- monoclinic NaSbS₂: an optimally tuned hybrid with spin-orbit coupling computed band-gap energy 1.71 eV; vs expt.: band gap 1.73 eV (monoclinic, powder, 300 K, UV-Vis diffuse reflectance)